Sn2TeSe [P21/m, No. 11], temperature: 900, bands: hse06, carriers: electrons, doping: 19; AMSET without the carriers' screening of phonons (r2SCAN's bands fitted to HSE06's, with spin-orbit coupling); polar optical phonon (POP) fraction of intrinsic electron scattering at 900 K: 75 %; Fröhlich scattering rate for electrons in the pristine material at 900 K: 101.6 per ps; Seebeck coefficient calculated with AMSET at 900 K and an electron concentration of 10¹⁹ cm⁻³: -469 μV K⁻¹
Zn2SiTe4 [I-4, No. 82]; r²SCAN; theoretical lowest direct bandgap: 1.38 eV
ZrAlSi [Cmcm, No. 63]; r²SCAN; theoretical Eg: 0.0 eV
CaRh2O4 [Fd-3m, No. 227]; r²SCAN; mean atomic volume: 12 Å³/atom [lab value: CaRh2O4 (Pnma): volume = 10.48 Å³/atom (diffraction)]
Hf2FeNiAs2 [I-42d, No. 122]; Meep, on r2SCAN with the gap of HSE06 (remark: a lower bound); WGP extinction ratio at 365 nm: 67.6 dB
Ba2Ge [Pnma, No. 62]; r²SCAN; BTE-calculated LTC along the a axis at 300 K using r2SCAN: 0.80 W/(m·K); κ_lat,b (300 K, BTE, r2SCAN): 0.84 W/(m·K); c-axis κ_lat at 300 K from first-principles Boltzmann transport (r²SCAN): 0.83 W/(m·K); phonon mean free path at which the normalized cumulative κL reaches 0.5 (BTE with r2SCAN, T = 300 K): 12.9 nm; directionally averaged lattice thermal conductivity κl at 300 K for a monoisotopic composition (Peierls–Boltzmann equation, r2SCAN): 0.82 W/(m·K); Γ_4ph/Γ_total of heat-carrying phonons at 300 K (r2SCAN, BTE): 9.8 %
aluminium diboride (AlB2) [R-3m, No. 166]; r²SCAN; signed spin polarisation of the current (majority +, minority −): 0.00 %; ħω_p (minimum over directions): 7.48 eV; max. eigenvalue of the ωp tensor: 8.36 eV; resistivity × mean free path (ρλ): 8.8 10⁻¹⁶ Ω m²; (ρλ)_min (best transport axis): 7.9 10⁻¹⁶ Ω m²; ρ × λ (worst-case axis): 9.3 10⁻¹⁶ Ω m²
BeMoO4 [F-43m]; GGA-PBEsol; mean atomic volume: 20 Å³/atom
Ti2Nb2C3Cl2 [R3m, No. 160]; vdW-DF3-opt2; mean atomic volume: 13 Å³/atom
BaPbLa2Ga2O8 [P21, No. 4], temperature: 300; Boltzmann equation in the hybrid HSE06; average lattice thermal conductivity at 300 K from the Boltzmann transport equation (HSE06): 1.30 W/(m·K); smallest principal value of the HSE06 BTE lattice thermal conductivity tensor at 300 K: 1.26 W/(m·K); highest-to-lowest directional ratio of lattice thermal conductivity κl at 300 K obtained by solving the BTE with HSE06: 1.06; mean fractional phonon linewidth ⟨Γ/ω⟩ at T = 300 K from HSE06: 4.3 %; ratio of coherences' conductivity κC to total lattice thermal conductivity at 300 K (Boltzmann equation, HSE06): 34.24 %
Sc5ZrN6 [C2/m, No. 12]; r²SCAN; magnetic moment: 0.0 Bohr magnetons per atom
Rb6MnInO6 [P21]; r2SCAN+U; theoretical lowest direct bandgap: 1.65 eV; theoretical band gap including spin-orbit coupling: 1.59 eV
PaGe [C2/m]; r²SCAN; mass density: 10.83 g/cm^3; decomposition energy ΔEd (compound minus competing phases): 85 meV atom⁻¹; E_coh per atom: 5.59 eV per atom; total density of states (TDOS) at EF: 1.19 per eV per atom
AlIr2O6 [Pbcn, No. 60]; r²SCAN; modulus of rigidity (G): 106 GPa; elastic modulus (E): 277 GPa
IrSCl [P63mc, No. 186]; vdW-DF-cx; magnetic moment: 0.0 Bohr magnetons per atom
tritin tetraoxide (Sn3O4) [P21/c, No. 14]; r2SCAN+rVV10; ΔHf: -1.6 eV per atom